First-principles data

Within LDA+U, trigonal titanium dichloride (P3̄m1, No. 164) is found to have a net magnetic moment μ of 0.00 Bohr magnetons per atom.
fcc cobalt (under uniaxial strain of +0.5% in the [111] direction) was studied in PW91, where its net magnetic moment μ equals 1.66 Bohr magnetons per atom. Experiment gives unstrained Co (fcc, Fm-3m) a saturation moment per atom of 1.7 μB (approximate value).
Within PBE+U, rhombohedral bismuth ferrite (R3m, No. 160) is found to have a net magnetic moment μ of 1.00 Bohr magnetons per atom. Experimentally, BiFeO3 (perovskite) has a saturation moment per atom of 0.01 μB (in a saturating field, 5 K, weak ferromagnetism of canted antiferromagnet, epitaxial film, SQUID magnetometry).
Within PBE+D3(BJ), V2SSe3 (P3m1) (+2% biaxial strain in the (0001) plane) is found to have a net magnetic moment μ of 0.28 Bohr magnetons per atom.
Within r2SCAN, cubic cobalt hexafluorozirconate (Fm3̄m, No. 225) (fixed CrZrF₆ cell) is found to have a net magnetic moment μ of 0.38 Bohr magnetons per atom.
Within WC, hexagonal manganese diboride (P6/mmm, No. 191) (fixed TiB₂ cell) is found to have a net magnetic moment μ of 0.73 Bohr magnetons per atom. When unstrained MnB2 (P6/mmm) is measured, the saturation moment per atom is 0.19 μB (per Mn atom, corrected for Mn3B4 impurity).
Within r²SCAN+rVV10, rhombohedral iron palladium (R3̄m, No. 166) is found to have a net magnetic moment μ of 1.64 Bohr magnetons per atom. Experimentally, Fe0.5Pd0.5 (alloy, Fm-3m) has a saturation moment per atom of 1.586 μB.
Within revTPSS, tetragonal chromium niobate (I4̄m2, No. 119) (+1% biaxial strain parallel to (001)) is found to have a net magnetic moment μ of 0.50 Bohr magnetons per atom.
Within r2SCAN, rhombohedral Ba₂LaRuO₆ (R3̄, No. 148) (under an applied pressure of 1.5 GPa) is found to have a net magnetic moment μ of 0.30 Bohr magnetons per atom.
Within PBE+U, AgHgVF6 (P-31c) is found to have a net magnetic moment μ of 0.22 Bohr magnetons per atom.
rhombohedral La₂FeAlO₆ (R3̄, No. 148) was studied in HSEsol (remark: doubtful: the run may have ended in a false, metastable or unconverged electronic or spin state), where its net magnetic moment μ equals 0.10 Bohr magnetons per atom.
L12 MnPd₃ (Pm3̄m, No. 221) was studied in PBEsol, where its net magnetic moment μ equals 1.14 Bohr magnetons per atom.